DFT results

- trigonal Sn3Ge2Si7 [P3m1, No. 156], +2% biaxial strain in the (11-20) plane: r²SCAN volume 24.7 Å³/atom
- tetragonal Ca2ReO4 [I4/mmm, No. 139], on the lattice of Ca2MnO4: WC calculated band gap 0.00 eV
- In2GaSb3 [C2/m]: PET-OMat-S (machine-learned potential) energy of formation 0.02 eV/atom
- wurtzite GaP [P63mc], +2.25% shear strain between [1-100] and [11-20]: HSE calculated smallest direct gap 2.089 eV, hole mass (harmonic mean over directions) 0.292 m_e, energy relative to the unstrained cell 1.854 meV/atom, shear stress 1.307 GPa; vs experiment: GaP (wurtzite, P63mc): band gap = 2.13 eV (nanostructure, 4 K); unstrained GaP (sphalerite, F-43m): hole mass = 0.67 m_e
- trigonal W2TiSiC4 [P3m1, No. 156]: optB86b-vdW volume 12.3 Å³/atom
- tetragonal Ag2ScTlS4 [I-4, No. 82]: GGA-PBEsol energy of formation -0.61 eV/atom
- tetragonal Hf2GeSiO8 [I-4, No. 82], +1.5% biaxial strain in the (001) plane: r²SCAN mean in-plane stress, positive in tension 7.426 GPa
- tetragonal Ru2PO5 [I41/amd, No. 141]: r²SCAN density of states within about 0.4 eV of the Fermi level 0.174 states/eV per atom
- monoclinic Cr3Te2Se2 [C2/m, No. 12]: r2SCAN+rVV10 volume 22.4 Å³/atom
- trigonal Co2AlSi2 [P-3m1, No. 164], -3% biaxial strain in the (0001) plane: PBEsol+DMFT calculated band gap 0.00 eV
- orthorhombic In8AsPS4 [Amm2, No. 38]: MACE-MPA-0 (machine-learned potential) energy of formation -0.20 eV/atom
- trigonal Ba3As2S8 [P-3m1, No. 164], +1.5% biaxial strain in the (0001) plane, other dimensions held: mBJ hole mass (harmonic mean over directions) 1.084 m_e, median energy of the optical transitions 6.924 eV
- tetragonal Pb4SSe2Te [P4mm, No. 99]: TPSSh (remark: doubtful) calculated band gap 0.71 eV
- ScZrTaO6 [P42nm], +0.75% shear strain between [001] and [110]: DD-RSH-CAM calculated band gap 5.85 eV
- tetragonal ordered InAs0.875Sb0.125 [P-4m2, No. 115]: optB88-vdW (remark: doubtful: it includes the strain energy of another functional's geometry) energy of formation -0.18 eV/atom
- trigonal Al4B2As5Sb [P3m1, No. 156], on the lattice of Ga4B2As5Sb: GGA-PBEsol elastic constant C44 33.30 GPa, Poisson's ratio (Hill average) 0.281, longitudinal speed of sound in a polycrystal 5.685 km/s, transverse speed of sound in a polycrystal 3.137 km/s, elastic Debye temperature 380.4 K
- monoclinic VRe [P21/m, No. 11], +4.5% shear strain between [010] and [100]: WC calculated band gap 0.00 eV
- Pb3Cd3SSe5 [P3m1]: LDA (remark: doubtful: the gap is so narrow that the bands may be inverted) mean electron mass 0.18 m_e
- cubic CrSi [P213, No. 198], +3% biaxial strain in the (111) plane, other dimensions held: r²SCAN calculated band gap 0.00 eV; vs experiment: unstrained CrSi (P213): band gap = 0 eV (metallic, no gap)
- Pu4BiN3 [Pm-3m]: PET-OMat-S (machine-learned potential) shear modulus (Hill average) 54.87 GPa, Young's modulus (Hill average) 136.9 GPa, elastic constant C11 218.9 GPa, elastic constant C12 25.95 GPa, elastic constant C44 36.90 GPa, Poisson's ratio (Hill average) 0.247
- CsLiZrF6 [P-31c]: LDA (remark: doubtful: it includes the strain energy of another functional's geometry) energy of formation -3.58 eV/atom
- tetragonal Au2InSn [P4/mmm, No. 123]: HSE volume 21.3 Å³/atom
- monoclinic TaSn2PtS8 [P2/m, No. 10]: r2SCAN+rVV10 volume 21.5 Å³/atom
- Ag2Li2MoO4 [C2/m]: CHGNet 0.3.0 (machine-learned potential) (remark: doubtful: it relaxed to a cell whose proportions differ from the given one's by over 8%) lowest optical phonon at the zone centre (negative if imaginary) -27.07 cm⁻¹